First-principles data

Within DFT (r2SCAN), chalcopyrite copper indium selenide (I-42d, tetragonal) is found to have a cell volume per atom of 25 Å^3/atom. Experiment gives CuInSe2 (I-42d) a volume of 24.26 Å³/atom (diffraction).
Ag2InGaTe4 (I-4) was studied in r²SCAN+rVV10, where its cell volume per atom equals 32 Å^3/atom.
Y2Pt2O7 (Fd-3m) was studied in DFT (r2SCAN), where its cell volume per atom equals 12 Å^3/atom.
rhombohedral AlAsSZn (R3m, rhombohedral) was studied in hybrid DFT (HSE06), where its cell volume per atom equals 22 Å^3/atom.
Within DFT (r2SCAN), tetragonal Au2Tm (I4/mmm, tetragonal) is found to have a cell volume per atom of 20 Å^3/atom. As measured, Au2Tm (I4/mmm) has a volume of 19.69 Å³/atom (diffraction).
Cu3Ta2O8 (P-1) was studied in r²SCAN+U, where its cell volume per atom equals 12 Å^3/atom.
rhombohedral CdGaSbTe (R3m, rhombohedral) was studied in DFT (r2SCAN), where its cell volume per atom equals 32 Å^3/atom.
Within r²SCAN+rVV10, monoclinic Ag2CdSSe3Sn (Pc, monoclinic) is found to have a cell volume per atom of 27 Å^3/atom.
CeS (Fm-3m) was studied in DFT (r2SCAN), where its cell volume per atom equals 24 Å^3/atom. When it is measured, the volume is 24.11 Å³/atom (diffraction).
Within DFT (r2SCAN), orthorhombic Au4InMg (Cmmm, orthorhombic) is found to have a cell volume per atom of 18 Å^3/atom.
CuIn5Se8 (P-42m) was studied in DFT (r2SCAN), where its cell volume per atom equals 28 Å^3/atom.
trigonal BrPrRh (P-3m1, trigonal) was studied in DFT (r2SCAN), where its cell volume per atom equals 29 Å^3/atom.
Within DFT (r2SCAN), monoclinic silver(I) sulfite (Ag2SO3) (P21/c, monoclinic) is found to have a cell volume per atom of 15 Å^3/atom. Experimentally, Ag2SO3 (P21/c) has a volume of 14.69 Å³/atom (diffraction).
hexagonal MgP4Rh6 (P-6m2, hexagonal) was studied in DFT (r2SCAN), where its cell volume per atom equals 14 Å^3/atom. In experiments on it, the volume is 13.69 Å³/atom (diffraction).
tetragonal AsCuIn2Se2 (I-4m2, tetragonal) was studied in r²SCAN+rVV10, where its cell volume per atom equals 26 Å^3/atom.
Within r²SCAN+rVV10, Ag2CdSiSeS3 (Pmn21) is found to have a cell volume per atom of 23 Å^3/atom.
orthorhombic BiHf (Cmcm, orthorhombic) was studied in vdW-DF3-opt2, where its cell volume per atom equals 24 Å^3/atom.
Within DFT (r2SCAN), Hf6PtC4 (Cmcm) is found to have a cell volume per atom of 15 Å^3/atom.
Within r²SCAN+rVV10, Er2CTe (P63/mmc) is found to have a cell volume per atom of 21 Å^3/atom.
orthorhombic BiMg2O6V (Cmcm, orthorhombic) was studied in r²SCAN+rVV10, where its cell volume per atom equals 13 Å^3/atom.
1T-rhodium ditelluride was studied in vdW-DF-cx, where its cell volume per atom equals 24 Å^3/atom. As measured, RhTe2 (Pa-3) has a volume of 22.27 Å³/atom (diffraction).
hexagonal FeLa6Sn2 (P-62m, hexagonal) was studied in DFT (r2SCAN), where its cell volume per atom equals 32 Å^3/atom.
monoclinic AlEr5 (C2/m, monoclinic) was studied in r²SCAN+rVV10, where its cell volume per atom equals 28 Å^3/atom.
AgSn2Te3 (Immm) was studied in r²SCAN+rVV10, where its cell volume per atom equals 29 Å^3/atom.